r2SCAN meta-GGA gives rhombohedral Zn2Ni3RuO8 in R-3m a V/N of 10.3 Å³ per atom. r2SCAN meta-GGA predicts that CsCl-type Mg0.5Hg0.5 has a V/N of 20.5 Å³ per atom. In the lab, it shows a volume of 20.35 Å³/atom (diffraction). r2SCAN meta-GGA predicts that tetragonal Cs2KPbF5 in I4mm has a V/N of 22.5 Å³ per atom. r2SCAN meta-GGA predicts that rhombohedral K2RuSbO6 in R-3 has a V/N of 15.0 Å³ per atom. r2SCAN meta-GGA gives cubic Ca3Co4Ga4 in I-43m a V/N of 18.2 Å³ per atom. r²SCAN+rVV10 predicts that tetragonal ZnIn2S4 in I-42m has a V/N of 23.2 Å³ per atom. Measurements on ZnIn2S4 (R3m) find a volume of 22.65 Å³/atom (diffraction). DFT (PBE) gives tetragonal LaOsSi in P4/nmm a V/N of 21.8 Å³ per atom. r2SCAN meta-GGA predicts that LaTaO4 in C2/c has a V/N of 13.8 Å³ per atom. Measurements on LaTaO4 (Cmc21) find a volume of 13.72 Å³/atom (diffraction). r2SCAN meta-GGA gives rhombohedral KLuSe2 in R-3m a V/N of 27.9 Å³ per atom. DFT (PBE) predicts that hexagonal K2NaBi in P63/mmc has a V/N of 40.8 Å³ per atom. r²SCAN+rVV10 gives Tl2MnO4 in C2/m a V/N of 16.1 Å³ per atom. r2SCAN meta-GGA gives tetragonal NaGaTe2 in I4/mcm a V/N of 29.1 Å³ per atom. r²SCAN+rVV10 predicts that Li2FeI4 in P-42m has a V/N of 34.1 Å³ per atom. r2SCAN meta-GGA gives rhombohedral La6Pt3Cd2As7 in R3m (spin-unpolarized) a V/N of 24.8 Å³ per atom. r²SCAN+rVV10 predicts that CoPt3Sn2Se12 in C2/m (no spin) has a V/N of 22.2 Å³ per atom. r²SCAN+rVV10 predicts that tetragonal Pb(PF6)2 in P-4m2 has a V/N of 14.0 Å³ per atom. r²SCAN+rVV10 gives orthorhombic Ag2SO4 in Fddd a V/N of 13.0 Å³ per atom. Experimentally, it has a volume of 13.40 Å³/atom (diffraction). r2SCAN meta-GGA gives rhombohedral Na8La2O7 in R-3m a V/N of 14.7 Å³ per atom. DFT (PBE) gives huntite-type NdSc3(BO3)4 a V/N of 11.3 Å³ per atom. r2SCAN meta-GGA gives tetragonal Ba2Pd3O4Br2 in I4/mmm a V/N of 22.1 Å³ per atom. DFT (PBE) predicts that Cu3TaTe4 in P-43m has a V/N of 27.1 Å³ per atom. r2SCAN meta-GGA predicts that tetragonal CrRuIrO6 in P42nm has a V/N of 10.2 Å³ per atom. r2SCAN meta-GGA gives rhombohedral GdPtAu4 in R3m a V/N of 19.2 Å³ per atom. r2SCAN meta-GGA predicts that cubic Cu2CdO4 in Fd-3m has a V/N of 11.2 Å³ per atom. r²SCAN+rVV10 gives trigonal Mn2PtS3Cl2 in P-3m1 a V/N of 19.9 Å³ per atom. r2SCAN meta-GGA predicts that orthorhombic K2CO3 in Fmm2 has a V/N of 18.8 Å³ per atom. When K2CO3 (P21/c) is measured, the volume is 15.71 Å³/atom (diffraction). optB86b-vdW gives TlAgS in Pnma a V/N of 23.6 Å³ per atom. DFT (PBE) gives tetragonal NpCuPO in P4/nmm a V/N of 14.6 Å³ per atom. Experiment gives it a volume of 14.57 Å³/atom (100 K, diffraction). r²SCAN+U predicts that rhombohedral CoFe4GaO8 in R3m has a V/N of 10.8 Å³ per atom. DFT (PBE) gives tetragonal Ta5Os2Ir4Ge5 in I-4 a V/N of 17.5 Å³ per atom. DFT (PBE) predicts that rhombohedral MgSnO3 in R3c has a V/N of 11.5 Å³ per atom. HSEsol predicts that tetragonal CsAgBrCl2 in I4/mmm has a V/N of 29.5 Å³ per atom.